Ag3Cu9Sn4 in Pm, +4.5% uniaxial strain along [001] / RPBE (remark: doubtful) / strain energy per atom: 6.098 meV atom⁻¹
shandite Ni3Pb2S2, biaxial ε∥ = -2%, (0001) plane / AM05+U / volume per atom: 15.8 Å³/atom; vs measured: unstrained Ni3Pb2S2 (R-3m): volume = 17.51 Å³/atom (diffraction)